CuRb5Sb2 (R-3m) was studied in PBEsol, where its V/N equals 38.6 Å³ per atom.
Within MACE-MPA-0+D3(BJ) (machine-learned potential), CoScCs2Br6 (P-3m1) is found to have a V/N of 32.0 Å³ per atom.
Sn4HfZr3S12 (Pm) was studied in r2SCAN, where its V/N equals 24.8 Å³ per atom.
Within rVV10, Sn2ZrSe6 (R-3) (remark: doubtful: it relaxed to a cell whose proportions differ from the given one's by over 8%) is found to have a V/N of 27.0 Å³ per atom.
ordered CdSi0.5Ge0.5P1.5As0.5 (P1) was studied in PET-MAD-S 1.6 (machine-learned potential), where its V/N equals 22.5 Å³ per atom.
Within PBEsol, Cu2CoSc3 (Cmmm) is found to have a V/N of 15.9 Å³ per atom.
SnGa2Co3Ge (C2/c) was studied in r2SCAN, where its V/N equals 14.0 Å³ per atom.
hexagonal lanthana was studied in r2SCAN, where its V/N equals 16.4 Å³ per atom. In experiments on La2O3 (Ia-3), the volume is 18.62 Å³/atom (diffraction).
Within r2SCAN, Sn3Ag7 (C2/m) is found to have a V/N of 19.4 Å³ per atom.
Within r2SCAN, Co3Rh2Ru2 (R3m) is found to have a V/N of 12.7 Å³ per atom.
Within r2SCAN, ordered SnS0.5SeTe0.5 (Imm2) is found to have a V/N of 28.1 Å³ per atom.
Within MACE-MPA-0 (machine-learned potential), Pt3PdK4Rb2Cs2Te8 (P1) is found to have a V/N of 36.3 Å³ per atom.
Ca3Mg2Ag (P4/mmm) was studied in PET-OMat-S (machine-learned potential), where its V/N equals 29.3 Å³ per atom.
W5MoAlNi (Pmm2) was studied in PET-OMat-S (machine-learned potential), where its V/N equals 15.3 Å³ per atom.
Within PBEsol, ordered Ga0.4Al0.6P (Cm) is found to have a V/N of 20.3 Å³ per atom.
Within r2SCAN, Sr2Sn (Pnma) is found to have a V/N of 38.3 Å³ per atom. As measured, Sr2Sn (Pnma) has a volume of 37.95 Å³/atom (diffraction).
Within PBEsol, Mg4HgSeTe4 (I-4) is found to have a V/N of 32.0 Å³ per atom.
BiTb2O2 (I4/mmm) was studied in PET-OMat-S (machine-learned potential), where its V/N equals 20.8 Å³ per atom.
Within PET-OMat-S (machine-learned potential), SnCu2Te3 (Imm2) is found to have a V/N of 29.4 Å³ per atom.
thorium oxyselenide (P4/nmm) was studied in PBEsol, where its V/N equals 18.6 Å³ per atom. As measured, it has a volume of 19.10 Å³/atom (diffraction).
Within r2SCAN+D3(BJ), VHf2Te6 (C2/m) is found to have a V/N of 29.8 Å³ per atom.
Within PBEsol, Na2LaYTeS3 (Pm) is found to have a V/N of 25.7 Å³ per atom.
Bi3In3S8 (R-3m) was studied in PBEsol, where its V/N equals 26.3 Å³ per atom.
Within MACE-MPA-0 (machine-learned potential), AgTl4RbO2S (P4/mmm) is found to have a V/N of 30.1 Å³ per atom.
CrB (Cmcm) was studied in PET-OMat-S (machine-learned potential), where its V/N equals 8.3 Å³ per atom. Measurements on CrB (Cmcm) find a volume of 8.50 Å³/atom (diffraction).
Within PBEsol, ordered Ba0.8Sr0.2Zn (P4/mmm) is found to have a V/N of 30.9 Å³ per atom.
FeIr4Rh3 (C2/m) was studied in r2SCAN, where its V/N equals 13.9 Å³ per atom.
Within optB88-vdW, GaTa4Te4S4 (F-43m) is found to have a V/N of 25.4 Å³ per atom.
AgRbO2 (Pmmm) was studied in r2SCAN-L, where its V/N equals 17.4 Å³ per atom.
Within r2SCAN, E-phase NiTiSi is found to have a V/N of 13.0 Å³ per atom. Measurements on it find a volume of 13.19 Å³/atom (diffraction).
HfCrSi (Pnma) was studied in MACE-MPA-0 (machine-learned potential) (remark: doubtful: it relaxed to a cell whose proportions differ from the given one's by over 8%), where its V/N equals 15.3 Å³ per atom.
Within OFR2, ordered Cs0.25K0.75VN2 (P-4m2) is found to have a V/N of 17.4 Å³ per atom.